Pb5Ge3O11 (P-6): calculated and measured properties

Volume. Calculations give 17.06 Å³/atom with r2SCAN. Measurements give 16.79 Å³/atom (diffraction).